ordered MoS₁.₅Te₀.₅, sheet, biaxial strain ε_∥ = +3% by DFT (PBE) -> directionally averaged hole effective mass (harmonic mean) 2.233 mₑ, energy relative to the unstrained structure 23.05 meV/atom, mean in-plane 2D stress (positive = tensile) 3.856 N/m
VNbO4 (Cmmm), +1% biaxial strain in the (100) plane by DFT (PBE) -> calculated energy gap 0.00 eV
MoRuPt4Si6 (Pm) by PET-OMat-S (machine-learned potential) -> E_f -0.59 eV/atom
CrFeSeTe (P3m1) by DFT (LDA) -> magnetic moment 1.00 μB/atom
InGaO₃ (No. 8), +1% uniaxial deformation along [010] by DFT (PBE) -> m_e* 0.18 mₑ
ordered MgZr₀.₅Ti₀.₅O₃ (No. 99) by DFT (PBEsol) (remark: doubtful) -> directionally averaged hole effective mass (harmonic mean) 2.005 mₑ
L12 MnPt₃ (No. 221) by MS2 -> atomic volume 14.5 Å³/atom; vs lab value: volume 14.80 Å³/atom (diffraction)
HfZrTiSe₆, sheet, biaxial strain ε_∥ = -0.75% by DFT (PBEsol) -> E_vac − E_F 5.23 eV
Li₂SbNbO₆ (No. 38) by SevenNet-0 (machine-learned potential) -> atomic volume 15.0 Å³/atom
Sr₃V₂IrO₉ (No. 15) by DFT (r2SCAN) -> largest single-site spin moment (m_max) 0.790 Bohr magnetons
CoNi₂Si₆ (No. 164) by GFN1-xTB (tight binding) -> atomic volume 14.4 Å³/atom
AlBNAs (R3m) by PET-OMAD-S (machine-learned potential) (remark: without LO-TO splitting) -> maximum zone-center phonon frequency (no LO-TO splitting) 848 cm^-1
PdCo₃ (No. 166) by WC (remark: doubtful: it includes the strain energy of another functional's geometry) -> E_f 0.11 eV/atom
scandium aluminate (ScAlO₃) (No. 12) by DFT (PBEsol) -> mean distance d_avg of the 6 nearest atoms from the Sc site 2.112 angstrom
Si₅C₃Ge₂ (No. 8), +1.2% uniaxial deformation along [001] by DFT (PBEsol) -> calculated energy gap 0.00 eV
LuScSi₂O₇ (No. 5) by DFT (PBEsol) -> min. optical phonon freq. at Γ (imag. as negative) 123.2 cm^-1, relative permittivity ε_r (electronic contribution, averaged over directions) 3.424